Computed values

r²SCAN+rVV10 predicts that single Bi atom on freestanding 1H-phase WS2 monolayer with two S vacancies on opposite faces at nearest sites (initial adsorption site, periodic layer of 79 atoms per supercell) has an ε_HOMO relative to E_vac on the atom's side of -5.47 eV and a LUMO energy relative to the vacuum level on the atom's side of -5.09 eV.
r²SCAN predicts that Ba4Bi3 in I-43d, cubic (remark: without dispersion, so weakly bound layers or chains may lie too far apart) has a cell parameter a of 10.680 angstrom. Measurements on Ba4Bi3 (I-43d) find a = 10.55 Å (diffraction).
HSEsol gives the vacancy–silicon complex (Va(Zn)–Si(Zn)) in ZnO (most stable geometry for each charge state) (remark: not checked against measurements) a lowest principal value of the elastic dipole tensor for q = +1, EF = E_VBM (positive = expansive) of -2.0 eV, an intermediate principal value of the elastic dipole tensor (positive = expansive) for charge state +1, Fermi level at the VBM of -1.2 eV and a highest elastic dipole principal value for the defect with charge +1, Fermi level at the top of the valence band (expansion positive) of 2.5 eV.
B2GP-PLYP-D3(BJ)//ωB97X-D3(BJ) predicts that the dissociative attachment process e + AlI3 → I⁻ + AlI2 in the gas phase (remark: not checked against measurements) has a minimum energy thermochemically required for the reaction at 0 K of 0.40 eV.
RPBE//rev-vdW-DF2 predicts that the elementary step CC(C)NH2* + * → CCNH2* + C* on Co(0001) (remark: not checked against measurements) has a surface reaction energy ΔE, each adsorbate in its own cell of 0.52 eV.
r²SCAN+rVV10 predicts that an antiparallel bilayer of PtSe2 with its upper layer shifted 5/12 of the cell's long diagonal from AbC CbA stacking (at -2% biaxial strain, sites lettered from the bottom, anions in capitals, AbC AcB is at 1/3) (remark: not checked against measurements) has a stacking energy ΔE_stack relative to the AbC AcB registry of 12.34 meV per unit cell, an interlayer gap Δz between the interfacial atomic planes of 3.136 angstrom and an out-of-plane potential difference (top minus bottom, in vacuum) of 46.3 mV.
PBE0-D3(BJ) gives the gas-phase reaction Zr(SiH3)(NMe2)3 → Zr(NMe2)3 + SiH3 a reactant Zr-Si distance to the leaving group of 2.776 angstrom, a total Mayer-Wiberg bond order to the leaving ligand of 0.79, a relaxed force constant of the bond that breaks of 95 N/m, an atoms-in-molecules (AIM) charge on the leaving ligand in the reactant of -0.55 e and an electronic bond dissociation energy without fragment relaxation of 298 kJ/mol.
r²SCAN+rVV10 predicts that SiMe3(OMe) adsorbed on bare Mo(110) (coverage 0.89 per nm², intact) has a surface distortion energy of 0.10 eV, a molecular deformation energy on adsorption of 0.15 eV, an interaction energy of adsorbate and substrate frozen in their adsorbed geometries of -1.30 eV and a nonlocal correlation contribution to the adsorption energy (dispersion) of -0.56 eV.
PBE0-D3(BJ)//ωB97X-D3(BJ) predicts that the dissociative attachment process e + PtS2 → S⁻ + PtS in the gas phase (remark: not checked against measurements) has a minimum energy thermochemically required for the reaction at 0 K of 1.39 eV.
r²SCAN predicts that the 14 Zn atoms in amorphous InGaZnO_x (In/Ga/Zn molar ratio 2/2/1) (pristine structure from quench run 4) (remark: not checked against measurements; a learned potential made the glass) has an average initial-state chemical shift in Zn 1s binding energy for the 8 sites that are 4-fold coordinated by oxygen, referenced to the mean over all zinc sites of -0.02 eV and an average initial-state chemical shift in Zn 1s binding energy for the 6 sites that are 5-fold coordinated by oxygen, referenced to the mean over all zinc sites of 0.03 eV.
B3LYP-D4/C-PCM predicts that the third transition state in the aqueous cleavage of the Si-Si bond of SiH(GeH3)(SiH3)-SiH3 (a cluster model of SiGe) by OH⁻ (3 further explicit waters, etchant at 1 mol/L, associative path; at this point: H transfer) has a Si-Si bond distance (bond to the leaving group) of 4.023 angstrom and an imaginary frequency (absolute value) of 835 cm-1.
DFT-LDA gives wurtzite-type Al0.67Sc0.33N substituted with beryllium on 18.8% of the cation sites and compensating nitrogen vacancies on 6.25% of the nitrogen sites (zero stress, one Al23Sc16Be9N45 special quasirandom structure (SQS)) an open-circuit LA velocity along c, vL^D of 8.12 km/s.
r²SCAN+rVV10 gives a free-standing (100) film of 2 cation layers cut from body-centred tetragonal (P42/mnm) GaN (orientation given in the axes of a 5.5 × 5.5 × 3.2 Å cell, both faces clean) (remark: not checked against measurements) a vertical distance from cation layer 1 to cation layer 2, counted from the surface and averaged over the upper and lower faces of 2.473 angstrom.
GGA-PBEsol predicts that the band of the Ge-Si stretch of SiH2 bonded to C and Ge (one mode per cell) at the reacting site after the step SiH3CH3(g) → SiH2CH3* + H* (at the two atoms of one dimer (bare Ge and bare Ge)) on Si(001)-(2×1) surface terminated with hydrogen except at the reaction site (2.4 nm² supercell) (remark: the product may have lower forms) has an average length of the stretching bonds of 2.390 angstrom.
r²SCAN gives an O atom (bonded to 2 Ga and 2 Zn; 3.29 Å from the defect) at interstitial H (charge -1; as a hydroxyl; nearest metals Zn at 2.5 Å, In at 2.6 Å, Ga at 2.6 Å, Zn at 2.6 Å and Zn at 2.7 Å) in amorphous InGaZnO_x (In/Ga/Zn molar ratio 2/1/2) (remark: such values missed their lab check; a learned potential made the glass; it may ionize in a larger cell; metals trap two of the electrons, and in HSE06 such forms are almost never as stable as charge +1) an electric quadrupole coupling constant C_Q of the O-17 nucleus of 3.97 MHz and a quadrupole asymmetry parameter η of 0.67.
B2GP-PLYP-D3(BJ)//ωB97X-D3(BJ) gives the gas-phase ion-pair formation e⁻ + CF3CH2I → CF3CHI⁺ + H⁻ + e⁻ (parent molecule: 1,1,1-trifluoro-2-iodoethane) (remark: not checked against measurements) a minimum energy thermochemically required for the reaction at 0 K of 12.49 eV.
rev-vdW-DF2 gives SiCl3F adsorbed on Ni/Si-terminated NiSi(111) (remark: this method missed its lab check on binding energies) a harmonic ΔG_ads at 200 °C, 10 Pa of 0.82 eV, a harmonic ΔG_ads at 300 °C, 10 Pa of 1.05 eV and a harmonic ΔG_ads at 400 °C, 10 Pa of 1.29 eV.
one-shot HSE06 on r²SCAN+rVV10 orbitals and geometries gives a free-standing (111) film of 5 cation layers cut from monoclinic (P21/c) ZrO2 (with 1 × (O replaced by 2 F) on each face per 49 Å² cell) (remark: not checked against measurements; the k-mesh can miss a band edge) an electron affinity from the bulk CBM, averaged over both surfaces of 3.34 eV.
r²SCAN+rVV10 gives the reaction [C4H9O3P]H* + HfCl4 → [C4H9O3P]HfCl3* + HCl at a full inhibitor layer of butylphosphonic acid (bound by BuPO3H2 → PC4H10O3* + H*; 3.8 per nm²) on pristine C54-TiSi2(001) (1.57 nm² surface unit cell) (remark: the slab has a lower form) a r‡(H–Cl) for the reacting atoms of 1.33 angstrom, a r‡(Hf–O) for the reacting atoms of 2.13 angstrom, a r‡(O–H) for the reacting atoms of 1.70 angstrom and a r‡(Hf–Cl) for the reacting atoms of 2.77 angstrom.
ωB97M-V/SMD//B3LYP-D4 predicts that rupture of the silicon–carbon bond of the low-k organosilicate model compound SiF3-CH3 by the F⁻ anion in an aqueous medium (2 extra explicit H2O, [etchant] = 1 M, associative pathway) (remark: this method missed its lab check; no saddle was found, so a constrained structure stands in for it) has an electronic energy of the first transition state (Si-F bond formation) relative to the separated reactants of -17.3 kJ/mol.
B3LYP-D4/C-PCM gives the intermediate in the aqueous cleavage of the Ge-O bond of GeH(GeH3)2-OH (a cluster model of germanium) by HF with H3O⁺ (3 further explicit waters, etchant at 1 mol/L, its parts already together, associative path; at this point: adduct) a Ge-O bond distance (bond to the leaving group) of 2.526 angstrom, a Ge–F bond distance (new bond) of 1.906 angstrom and an angle between the newly bound group and the leaving group at the reaction center of 174 °.
r²SCAN+rVV10 predicts that SiH3(NMe2) adsorbed on β-Si3N4(0001) with 6.0 NH2 and 6.0 NH per nm² (molecular adsorption, coverage 0.67 nm⁻²) has a net Bader charge of the adsorbate of 0.01 e and a change in vacuum level on adsorption of -0.05 eV.
r²SCAN predicts that Ir_i in amorphous Ni60Nb40 (relaxed from the largest voids, site-averaged) (remark: not checked against measurements; a learned potential made the glass) has an E_sol vs. bulk Ir of -0.60 eV and a solution energy at the transition state of the lowest-barrier hop (bulk Ir reference) of 0.93 eV.
ωB97M(2)//PBE0-D3(BJ) gives the gas-phase reaction TiCpCl3 → TiCpCl2 + Cl (remark: not checked against measurements) a ΔHr(T = 298 K) of 359.7 kJ/mol.
optB88-vdW//rev-vdW-DF2 gives SiF2 adsorbed on W(110) (remark: the same calculation in rev-vdW-DF2 missed its lab check) an adsorption energy (negative values indicate binding) of -2.41 eV and a formation energy relative to HF(g), SiH4(g) and H2(g) of -3.61 eV.
GGA-PBEsol predicts that Zn on C's site in 4H-SiC in P63mc (4H polytype, hexagonal (h) C site, charge -1, 1 unpaired electron) (remark: rough, as its electronic state depends on the k-points) has an interatomic separation r(Zn-Si) for the 2 Si atoms closest to Zn of 2.13 angstrom and a Zn–Si distance (3rd to 4th nearest Si atoms) of 2.13 angstrom.
rev-vdW-DF2//r²SCAN+rVV10 predicts that the etch step *RuO2Cl + *Cl → RuO2Cl2(g) (the Ru is an adatom, and takes Cl from the terrace) on Ru(0001) with 1.0 Cl per nm² on its terrace (1.01 nm² cell) (remark: not checked against measurements; a structure isn't fully relaxed) has a product desorption energy, starting from its lowest-energy adsorption mode found of 5.46 eV.
r²SCAN+rVV10 gives an F atom (in C2F3O2; bonded to C; one of 3 alike) of reacted CF3COOH (split into C2F3O2 (on Ir) and H (on O)) on Ir(111), with a quarter layer of O in fcc hollows (2×2) (coverage 0.98 per nm²) (remark: other products may be lower) a F-C bond distance of 1.34 angstrom and a height relative to the topmost heavy atom of the surface before adsorption of 3.3 angstrom.
r²SCAN gives Zr on Al's site next to interstitial H in α-Al2O3 in R-3c (charge -2, C3 symmetry, local vibrational mode: the highest of 2, an asymmetric Al-H-Zr stretch) (remark: rough, as the stretch pulls hard on its neighbours) a harmonic vibrational frequency of 2414 cm-1 and a harmonic vibrational frequency of the deuterated defect (H → D) of 1717 cm-1.
CCSD(T)//ωB97X-D3(BJ) gives the gas-phase dissociative ionization e⁻ + SiMe3(nPr) → SiMe2(nPr)⁺ + CH3 + 2 e⁻ (remark: not checked against measurements) a minimum energy thermochemically required for the reaction at 0 K of 10.02 eV.
scalar-relativistic r²SCAN predicts that an isolated neutral Sc–Os atom pair (μ < 0 if Os is δ−, lowest-energy electronic solution found) has a dipole moment function μ(R) at R = 0.3 Å of -0.51 D, a dipole moment function μ(R) at R = 0.35 Å of 2.92 D, a dipole moment function μ(R) at R = 0.4 Å of 1.78 D, a dipole moment function μ(R) at R = 0.45 Å of -0.67 D, a dipole moment function μ(R) at R = 0.5 Å of -1.08 D and a dipole moment function μ(R) at R = 0.6 Å of -1.10 D.
PBEsol + Landauer transport gives S at the Σ9 (221)[1-10] symmetric tilt grain boundary in fcc Cu (substituting for Cu, 2.61 solute atoms per nm²) (remark: the same calculation in r2SCAN missed its lab check on pure metals' clean boundaries) a ΔRA relative to the clean boundary of 0.239 fΩ m², a specific resistance (resistance × area) of 0.484 fΩ m², a mean electron reflectance of 35.6 % and a ballistic Landauer conductance per unit area of 0.7345 ×10¹⁵ S/m².